First-principles data

compound	symmetry	system	functional	average volume per atom [Å^3/atom]	measured
Sc2InAlGaN5	Cm	-	DFT (r2SCAN)	10.7	-
PdNi2Tl	P4/mmm, #123	-	r2SCAN+rVV10	14.2	-
TaV2SiC4	P3m1, #156	-2% isotropic strain within the (10-10) plane	hybrid DFT (HSE06)	11.3	-
TaAg2In	P2/m	-	PET-OMat-S (machine-learned potential)	19.0	-
GeSi8C	R3m	at 16 GPa	SG4	15.9	-
Al3B3As4Sb2	P3m1, #156	-1.5% isotropic strain within the (0001) plane	SG4	19.1	-
Cs2ZnF5	P4/mmm, #123	-1% isotropic strain within the (001) plane	r2SCAN+SOC	21.1	-
As2Se3	Pnma, #62	-	rVV10	25.8	As2Se3 (P21/c): volume 25.62 Å³/atom (diffraction)